Computed values

When CeRu4Sb12 [Im-3] is calculated with PBE+D3, the formation energy is -0.3 eV per atom. Measurements on AuI (P42/ncm) find a formation enthalpy of 0.2 kcal/mol (298 K). When tetragonal AuI (aurous iodide) [P4<sub>2</sub>/ncm] is calculated with PBE0, the formation energy is -0.2 eV per atom. We ran B3LYP on monoclinic Ca<sub>4</sub>LaO(BO<sub>3</sub>)<sub>3</sub> (lanthanum calcium oxoborate) [Cm] and found that its formation energy is -3.3 eV per atom. We ran DFT (r2SCAN) on monoclinic Mo<sub>4</sub>Y<sub>2</sub>O<sub>15</sub> [P2<sub>1</sub>/c] and found that its formation energy is -2.6 eV per atom. Measurements on Ba(IO3)2·H2O (C2/c) find a formation enthalpy of -1337 kJ/mol for Ba(IO3)2(H2O) (monoclinic, 298 K). When monoclinic Ba(IO<sub>3</sub>)<sub>2</sub>·H<sub>2</sub>O [C2/c] is calculated with revPBE+D3, the formation energy is -1.0 eV per atom. When MoSi2-type Hf2Cu [I4/mmm] is calculated with DFT (PBE), the formation energy is -0.2 eV per atom. Experimentally, CrBr3 (R-3) has a formation enthalpy of -427 kJ/mol (298 K). We ran HSE06+D3 on CrBr3 [R-3] (remark: D3 may have made this false) and found that its formation energy is -1.1 eV per atom. As measured, Pt5Se4 (P21/c) has a formation enthalpy of -265.4 kJ/mol (298 K). We ran SCAN on luberoite (Pt<sub>5</sub>Se<sub>4</sub>) and found that its formation energy is -0.4 eV per atom. Measurements on IrSi (Pnma) find a formation enthalpy of -127.6 kJ/mol (powder, high-temperature mixing calorimetry). When MnP-type IrSi [Pnma] is calculated with r2SCANh, the formation energy is -0.8 eV per atom. When cubic TiBi<sub>12</sub>O<sub>20</sub> [I23] is calculated with MS2, the formation energy is -1.4 eV per atom. Experimentally, SiI4 (Pa-3) has a formation enthalpy of -189.5 kJ/mol, or -0.3928 eV/atom (298 K). We ran r2SCAN, corrected for spin-orbit coupling on cubic SiI<sub>4</sub> (silicon(IV) iodide) [Pa-3] and found that its formation energy is -0.4 eV per atom. We ran DFT (r2SCAN) on rhombohedral K<sub>3</sub>B<sub>6</sub>O<sub>10</sub>Br [R3m] and found that its formation energy is -2.5 eV per atom. As measured, Dy2O3 (Ia-3) has a formation enthalpy of -1860 kJ/mol (C-type cubic (bixbyite), 298 K). When cubic Dy<sub>2</sub>O<sub>3</sub> (dysprosium sesquioxide) [Ia-3] is calculated with revTPSS, the formation energy is -3.6 eV per atom. We ran revTPSS on spinel cadmium thiochromite and found that its formation energy is -0.7 eV per atom. When orthorhombic Ga<sub>2</sub>Na<sub>2</sub>GeS<sub>6</sub> [Fdd2] is calculated with optB88-vdW, the formation energy is -0.9 eV per atom. When orthorhombic FeBiBa<sub>2</sub>S<sub>5</sub> [Pnma] is calculated with r2SCAN+D4, the formation energy is -1.4 eV per atom. When tetragonal Hf<sub>3</sub>Ge<sub>2</sub> [P4/mbm] is calculated with DFT (PBEsol), the formation energy is -0.8 eV per atom. When hexagonal FeGe [P6/mmm] is calculated with MS2, the formation energy is -0.2 eV per atom. In experiments on SrCO3 (Pnma), the formation enthalpy is -1220.1 kJ/mol, or -2.5291 eV/atom (298 K). We ran vdW-DF3-opt2 on strontianite (strontium carbonate) and found that its formation energy is -2.5 eV per atom. In the lab, WCl4 (C2/m) shows a formation enthalpy of -443 kJ/mol, or -0.918 eV/atom (298 K). We ran rev-vdW-DF2 on monoclinic WCl<sub>4</sub> (tungsten(IV) chloride) [C2/m] and found that its formation energy is -1.0 eV per atom. Measurements on Pt2V (Immm) find a formation enthalpy of -111.6 kJ/mol (direct synthesis calorimetry at 1473 K). When MoPt2-type Pt<sub>2</sub>V is calculated with r2SCAN, corrected for spin-orbit coupling, the formation energy is -0.6 eV per atom. When MgNb2O6 (Pbcn) is measured, the formation enthalpy is -2576 kJ/mol, or -2.966 eV/atom (powder, DSC heat of reaction of MgO with Nb2O5). We ran r2SCAN+rVV10 on columbite-type magnesium metaniobate and found that its formation energy is -3.0 eV per atom. We ran BEEF-vdW on beta-AuTi<sub>3</sub> [Pm-3n] and found that its formation energy is -0.3 eV per atom. We ran HSE06, corrected for spin-orbit coupling on pseudo-hollandite Cr<sub>5</sub>TlSe<sub>8</sub> and found that its formation energy is -0.8 eV per atom.